SrAu (P21/m): theory against experiment

Volume: experiment: 29.10 Å³/atom (diffraction) | calculated: r2SCAN 29.41 Å³/atom